Q: What does DFT (r2SCAN) give for Pb3CdS4 [Pmmm]?
A: The formation energy per atom is -0.7 eV per atom.

Task: estimate the DFT (r2SCAN) result for Ca2Y2CSb2 [P-6m2] (at the lattice parameters of Ca2Y2CAs2) (remark: doubtful).
Answer: average DOS within approximately ±0.2 eV of the Fermi level 0.048 states/eV per atom

Q: What does DFT (PBE) give for manganese telluride [P6_3/mmc] ((11-20) biaxial strain, ε = +1%)?
A: The Fermi-surface average of vF is 3.423 10⁵ m/s and the highest spin magnetic moment among all atomic sites is 3.812 μ_B.
Experiment gives MnTe (P63/mmc) an ordered moment of 4.62 μB (for Mn, at 2 K, by neutron diffraction, on a single crystal).

Q: What does DFT (PBE) give for PdInAl [F-43m]?
A: The bulk modulus is 92 GPa.